Computed values

We ran MACE-MPA-0+D3(BJ) (machine-learned potential) on Al2Ga2In2SeTe5 (#8) (+1.5% [010] uniaxial strain) and found that its average volume per atom is 31 Å3/atom.
When La2Pt3Sn4Zn (#115) ((001) biaxial strain, ε = +3%) is calculated with SevenNet-l3i5 (machine-learned potential), the strain-induced change in total energy is 5.881 meV/atom and the avg. in-plane stress (+ = tension) is 1.284 GPa.
When AgO8P2Rh (#12) ((001) biaxial strain, ε = +1%) is calculated with PBEsol+DMFT, the max. long-lived d moment (PM state) is 0.033 Bohr magnetons and the instantaneous d-shell moment (maximum over sites) is 1.083 Bohr magnetons.
When Cu2Fe4Ti5Zr (#139) is calculated with EAM (force field), the average volume per atom is 14 Å3/atom.
When Y3NbO7 (Cmcm) (+1.6% biaxial strain in the (001) plane) is calculated with evGW0@r²SCAN, the theoretical minimum vertical band gap is 5.223 eV.
We ran SevenNet-l3i5 (machine-learned potential) on B2Rh (#59) and found that its average volume per atom is 9 Å3/atom.
When diphosphorus trisulfide (#62) is calculated with PET-OMAD-S+D3(BJ) (machine-learned potential) (remark: without LO-TO splitting), the highest-frequency Γ mode without LO–TO splitting is 499 cm^-1.
When Al2Ga2N2PAs (Amm2) (Amm2 order with 50% unlike pairs) is calculated with WC (remark: doubtful: it includes the strain energy of another functional's geometry), the E_f is -0.4 eV atom⁻¹.
We ran HISS on Pd2PtZn6 (#12) ((001) biaxial strain, ε = -0.75%) and found that its average volume per atom is 14 Å3/atom.
We ran MACE-MPA-0 (machine-learned potential) on Co3Ge4IrNi4 (#156) and found that its average volume per atom is 12 Å3/atom.
When Se6TaTiZr (#156) ((0001) biaxial strain, ε = -1.5%) is calculated with r²SCAN+rVV10, the out-of-plane strain ε_⊥ for the (0001) orientation is 0.827 %.
When AlPd2Ta (#194) is calculated with PET-OMAD-S (machine-learned potential), the lowest zone-centre optic mode frequency (negative when imaginary) is 81.33 cm^-1.
We ran PET-OMat-S (machine-learned potential) on CoNi3Cu2 (P-3m1) and found that its bulk modulus B_0 is 177 GPa.
We ran r²SCAN on Ag2AlGaSe6Zn2 (#1) and found that its E_f is -0.7 eV atom⁻¹.
When Al7As4Sb3 (#146) (+2.4% [0001] uniaxial strain) is calculated with MACE-MPA-0 (machine-learned potential), the average volume per atom is 26 Å3/atom.
When AsCu3S4 (#121) (3 GPa) is calculated with GGA-PBEsol, the R at 589 nm is 32.14 %, the refractive index at 589 nm is 3.348, the extinction coefficient at 589 nm is 0.911, the refractive index at 193 nm is 2.465 and the extinction coefficient at 193 nm is 1.546. Measurements on AsCu3S4 (enargite, Pmn21) at ambient pressure find a refractive index of 3.12 (greatest principal value).
When scandium(III) selenide (#70) (-1.5% [001] uniaxial strain) is calculated with BEEF-vdW, the orientationally averaged effective hole mass (harmonic average) is 0.322 m_e, the strain-induced change in total energy is 1.555 meV/atom and the uniaxial stress (tension positive) is -1.302 GPa.
When AlBIn2P4 (#38) is calculated with GGA-PBEsol, the average volume per atom is 20 Å3/atom.
When AuO2Y (#194) (+1% equibiaxial strain in (0001), other strain components zero) is calculated with GGA-PBEsol (remark: without LO-TO splitting), the highest-frequency Γ mode without LO–TO splitting is 671 cm^-1.
We ran Hartree-Fock on BaCuPS4 (#82) and found that its theoretical minimum vertical band gap is 10.36 eV.
We ran vdW-DF2 on Ag2As2AuK3 (#11) (remark: doubtful: it includes the strain energy of another functional's geometry) and found that its relative energy vs. C2/m ordering is 3.800 meV/atom.
When Al3Co3NbTa (#99) (+2% equibiaxial strain in (001), other strain components zero) is calculated with r²SCAN (remark: doubtful: the average over energy may be far from the value at the Fermi level itself, and can even change the other way), the D(E) averaged from about 0.2 eV below to about 0.2 eV above E_F is 0.833 states/eV per atom.
When C4H9NO4S (#7) is calculated with rVV10, the average volume per atom is 9 Å3/atom. As measured, it has a volume of 9.66 Å³/atom (133 K, diffraction).
When CoGdPbSi2 (#5) is calculated with r²SCAN, the magnetization M is 1.4 μB/atom.
We ran GGA-PBEsol on Hf2SSeTe2 (#25) (1.5 GPa) and found that its average volume per atom is 26 Å3/atom.
When Sc4SbTe3 (Pmm2) is calculated with MACE-MPA-0 (machine-learned potential) (remark: without LO-TO splitting), the highest-frequency Γ mode without LO–TO splitting is 195 cm^-1.
When C2MoW (#187) is calculated with v2-sregTM, the D(E) averaged from about 0.2 eV below to about 0.2 eV above E_F is 0.181 states/eV per atom and the Fermi-surface average of v_F is 5.105 10⁵ m/s.
When HfTa2C (Cmmm) (+3% uniaxial strain along [100]) is calculated with SG4, the average volume per atom is 16 Å3/atom.
When AsSc5Se4 (#71) is calculated with HSE, the average volume per atom is 20 Å3/atom.
When B3Cr2Y2 (#12) (same cell size and shape as Y2Cr2C3) is calculated with AM05, the D(E) averaged from about 0.2 eV below to about 0.2 eV above E_F is 0.706 states/eV per atom.
We ran HSE on CsKPdSi2 (#187) (remark: doubtful) and found that its orientationally averaged effective hole mass (harmonic average) is 0.562 m_e.
When U2Ir2In (P4/mbm) is calculated with MACE-MPA-0 (machine-learned potential), the average volume per atom is 21 Å3/atom.